In the lab, Ca3Fe2Si3O12 (Ia-3d) shows a = 12.033 Å (garnet, cell edge measurement). revPBE predicts that Ca₃Fe₂Si₃O₁₂ garnet has an a-axis lattice constant of 12.287 Å.

LAK gives orthorhombic perovskite NaOsO₃ a formation enthalpy of -1.57 eV/atom.

As measured, MgAl2O4 (Fd-3m) has a shear modulus of 106 GPa (294 K, impulse excitation of vibration), a Young's modulus of 280 GPa (spinel, approximate, transparent ceramic), a Poisson's ratio of 0.26 (spinel, polycrystal), a C11 of 279 GPa (cubic, single crystal) and a C12 of 155.4 GPa (spinel, 293 K). SCAN gives MgAl₂O₄ spinel an orientation-averaged shear modulus G of 108 GPa, a polycrystalline Young's modulus E of 277 GPa, a polycrystalline Poisson's ratio ν of 0.276, a single-crystal elastic constant C11 of 291 GPa, a single-crystal elastic constant C12 of 164 GPa and a single-crystal elastic constant C13 of 164 GPa.

Experiment gives ZnSb (Pbca) a band gap of 0.56 eV (orthorhombic, 0 K). r²SCAN with independent particles and HSE06's gap, where absorption reaches 1 per μm predicts that orthorhombic ZnSb (No. 61) (on the r2SCAN structure) (remark: by direct transitions alone, 0.47 eV above the indirect gap) has a calculated optical energy gap of 1.06 eV.

Experiment gives Cs2CO3 (P21/c) a formation enthalpy of -1139.7 kJ/mol (298 K). B3LYP predicts that Cs2CO3 (P21/c) (remark: it relaxed far from the starting structure) has a formation enthalpy of -1.83 eV/atom.

B3LYP predicts that SmCrO₃ (No. 62) has a formation enthalpy of -3.18 eV/atom.

r²SCANh gives LiInS₂ (No. 33) a formation enthalpy of -1.16 eV/atom.

In the lab, SrSe (Fm-3m) shows a formation enthalpy of -387 kJ/mol (cubic). r²SCAN+D4 predicts that rock-salt SrSe has a formation enthalpy of -2.37 eV/atom.

When TiO2 (P42/mnm) is measured, the C33 is 480 GPa (rutile, 298 K), the C44 is 125 GPa (rutile, single crystal, 293 K) and the C66 is 194.77 GPa (rutile, single crystal, 298 K). revPBE+D3 gives rutile TiO₂ a single-crystal elastic constant C33 of 478 GPa, a single-crystal elastic constant C44 of 118 GPa and a single-crystal elastic constant C66 of 229 GPa.

As measured, Sm4GaSbS9 (Aea2) has a = 13.64, b = 13.983, c = 14.166 Å (293 K, diffraction, on the paper's own axes). PBE gives Sm₄GaSbS₉ (No. 41) an a-axis lattice constant of 13.741 Å, a length of lattice vector b of 14.105 Å and a length of lattice vector c of 14.439 Å.

Experiment gives PbWO4 (I41/a) a bulk modulus of 64 GPa (scheelite type, 298 K, K' fixed at 4). HSEsol gives tetragonal PbWO₄ an incompressibility of 78 GPa.

MS2 predicts that CuV₂S₄ (No. 227) has a spin magnetic moment of Cu of 0.04 Bohr magnetons and a spin magnetic moment of V of 1.48 Bohr magnetons.

In experiments on UO2 (Fm-3m), a = 5.468 Å. optB86b-vdW predicts that fluorite UO₂ has an a-axis lattice constant of 5.394 Å.

Experiment gives YbP (Fm-3m) a = 5.555 Å (NaCl type). HSE06+D3 gives YbP (No. 225) an a-axis lattice constant of 5.475 Å.

revTPSS predicts that CsLaP4O12 (P21) has a calculated Eg of 5.57 eV.

BEEF-vdW predicts that BaLa₂In₂S₇ (No. 55) has a formation enthalpy of -1.60 eV/atom.

HSE06 gives K2CuGa3Se6 (C2/c) a formation enthalpy of -0.95 eV/atom.

vdW-DF-cx predicts that Cu₂CoSnS₄ (No. 121) (remark: in its own antiferromagnetic order) has a net magnetization of 0.00 μB per atom.

In experiments on CsDyZnTe3 (Cmcm), the volume is 35.46 Å³/atom (153 K, diffraction). revPBE gives CsDyZnTe3 (Cmcm) an atomic volume of 39.7 Å³/atom.

rev-vdW-DF2 predicts that tetragonal TiBe₁₂ has a single-crystal elastic constant C33 of 302 GPa, a single-crystal elastic constant C44 of 126 GPa and a single-crystal elastic constant C66 of 116 GPa.

Experiment gives Ga2Sn2S5 (orthorhombic) a band gap of 2.14 eV. PBE0 gives Ga₂Sn₂S₅ (No. 33) a calculated Eg of 3.02 eV.

HSE06 predicts that YbAgGe (No. 189) has a formation enthalpy of -0.41 eV/atom.

As measured, CaBr2 (Pnnm) has a = 6.584, b = 6.871, c = 4.342 Å (diffraction, on the paper's own axes). LDA gives orthorhombic CaBr₂ an a-axis lattice constant of 6.344 Å, a length of lattice vector b of 6.753 Å and a length of lattice vector c of 4.207 Å.

In the lab, BeSO4 (I-4) shows a formation enthalpy of -288.05 kcal/mol (α, 298 K). HSE06 gives BeSO₄ (No. 82) a formation enthalpy of -1.92 eV/atom.